DFT results

* tetragonal Ti5CoSb2 in No. 140: DFT (PBE) V/N 17.4 Å3/atom
* fluorite-type CoSi2, uniaxially strained by +1% along [111]: DFT (r2SCAN) V/N 12.6 Å3/atom; vs experiment: unstrained CoSi2 (Fm-3m): volume = 12.87 Å³/atom (diffraction)